First-principles data

monoclinic CaMgO7Si2Sr (P21, monoclinic) | r²SCAN (remark: without LO-TO splitting) | highest zone-center phonon frequency 1016 cm⁻¹
hauerite (MnS2) (Pa-3, cubic) | r²SCAN (remark: without LO-TO splitting) | highest zone-center phonon frequency 478 cm⁻¹ [measured: highest zone-centre phonon 480 cm⁻¹ (pyrite, powder, Raman scattering in diamond anvil cell)]
trigonal BaSr2Sb2 (barium strontium antimonide) (P-3m1, trigonal), n-type carriers | r2SCAN + SOC | highest power factor over relaxation time (300 K) 10 ×10¹⁰ W/(m K² s) | highest power factor over relaxation time (600 K) 27 ×10¹⁰ W/(m K² s) | highest power factor over relaxation time (900 K) 41 ×10¹⁰ W/(m K² s)
alpha-F2Sn (C2/c, monoclinic) | r²SCAN | strongest infrared line 407 cm-1 | strongest infrared line's intensity 191 km/mol | total infrared intensity 1296 km/mol | highest polar longitudinal frequency 509 cm-1